Calculations on the manganese nickel sulfide MnNiS2 [R-3m, #166] with PET-OMat-S (machine-learned potential) yield a shear modulus (Hill average) of 40.22 GPa, a Young's modulus (Hill average) of 103.9 GPa, an elastic constant C11 of 135.6 GPa, an elastic constant C12 of 41.79 GPa, an elastic constant C13 of 64.21 GPa and an elastic constant C33 of 139.6 GPa.
Calculations on BiSbAs2O8 [Pm, #6] with PBEsol yield a shear modulus (Hill average) of 26.38 GPa, a Young's modulus (Hill average) of 65.10 GPa, a Poisson's ratio (Hill average) of 0.234, a longitudinal speed of sound in a polycrystal of 3.643 km/s, a transverse speed of sound in a polycrystal of 2.147 km/s and an elastic Debye temperature of 289.1 K.
Calculations on Ti5C2N3 [Immm, #71] with MACE-MPA-0 (machine-learned potential) yield a shear modulus (Hill average) of 200.8 GPa and a Young's modulus (Hill average) of 486.3 GPa. Experimentally, TiC0.40N0.60 (rocksalt (B1), Fm-3m) has a shear modulus of 200 GPa (ceramic, 300 K, surface Brillouin scattering) and a Young's modulus of 473 GPa (ceramic, 296 K, surface Brillouin scattering).
With MACE-MPA-0+D3(BJ) (machine-learned potential), we obtain for the yttrium scandium nitride YSc2N3 [Immm, #71] a shear modulus (Hill average) of 147.8 GPa, a Young's modulus (Hill average) of 350.2 GPa, a Poisson's ratio (Hill average) of 0.184, a longitudinal speed of sound in a polycrystal of 8.800 km/s, a transverse speed of sound in a polycrystal of 5.474 km/s and an elastic Debye temperature of 776.3 K.
Calculations on zinc-blende InSb [F-43m] with PBE+D3(BJ) (remark: doubtful: the k-mesh, or the interpolation on it, may be too coarse) yield a shear modulus (Hill average) of 14.26 GPa, a Young's modulus (Hill average) of 38.60 GPa, an elastic constant C11 of 58.27 GPa, an elastic constant C12 of 36.80 GPa, an elastic constant C44 of 17.24 GPa and a Poisson's ratio (Hill average) of 0.354. In experiments on InSb (F-43m), the shear modulus is 23 GPa (isotropic average), the Young's modulus is 61.9 GPa (zincblende, isotropic polycrystal average), the C11 is 66.7 GPa (cubic, single crystal), the C12 is 36.7 GPa (ZnS type, single crystal, adiabatic), the C44 is 30.2 GPa (ZnS type, single crystal, adiabatic) and the Poisson's ratio is 0.298 (isotropic average of measured elastic constants).
Calculations on the indium gallium phosphide InGa5P6 [P3m1, #156] with PBE yield a shear modulus (Hill average) of 45.73 GPa, a Young's modulus (Hill average) of 113.3 GPa, an elastic constant C11 of 137.4 GPa and an elastic constant C12 of 44.82 GPa.
Calculations on NbMo [P2/m] with MACE-MPA-0 (machine-learned potential) yield a shear modulus (Hill average) of 65.91 GPa, a Young's modulus (Hill average) of 181.6 GPa, a Poisson's ratio (Hill average) of 0.377, a longitudinal speed of sound in a polycrystal of 6.002 km/s, a transverse speed of sound in a polycrystal of 2.664 km/s and an elastic Debye temperature of 348.9 K. Experimentally, Nb0.5Mo0.5 (alloy, bcc, Im-3m) has a Debye temperature of 380 K (calorimetric).
With MACE-MPA-0 (machine-learned potential), we obtain for the scandium vanadium germanide ScVGe4 [F222, #22] a shear modulus (Hill average) of 72.92 GPa and a Young's modulus (Hill average) of 181.5 GPa.
Calculations on Ge7Si5 [Cm, #8] with GFN1-xTB (tight binding) yield a shear modulus (Hill average) of 37.35 GPa, a Young's modulus (Hill average) of 96.25 GPa, a Poisson's ratio (Hill average) of 0.288 and a Vickers hardness (empirical estimate) of 5.640 GPa.
Calculations on MgZn2Si2GeP6 [Cm, #8] with SevenNet-l3i5 (machine-learned potential) yield a shear modulus (Hill average) of 21.28 GPa, a Young's modulus (Hill average) of 56.96 GPa, a highest zone-centre vibration of the computed cell of 444.7 cm⁻¹, an energy of mixing from Mg3Si2GeP6 and Zn3Si2GeP6 in the P31m structure of -1.310 meV/atom, a Poisson's ratio (Hill average) of 0.339 and a longitudinal speed of sound in a polycrystal of 5.283 km/s.
With GFN1-xTB (tight binding), we obtain for In3GaN4 [P-43m] a shear modulus (Hill average) of 35.85 GPa, a Young's modulus (Hill average) of 93.65 GPa, an energy of mixing from GaN and InN in the F-43m structure of -39.70 meV/atom, a Poisson's ratio (Hill average) of 0.306, a Vickers hardness (empirical estimate) of 5.413 GPa and a longitudinal speed of sound in a polycrystal of 4.594 km/s.
Calculations on NaLi2Sc3N3Cl3 [Cm, #8] with PBEsol yield a shear modulus (Hill average) of 36.40 GPa, a Young's modulus (Hill average) of 91.72 GPa, a highest zone-centre vibration of the computed cell of 576.7 cm⁻¹, an energy of mixing from NaScNCl and LiScNCl in the R3m structure of 5.575 meV/atom, a Poisson's ratio (Hill average) of 0.260 and a longitudinal speed of sound in a polycrystal of 6.096 km/s.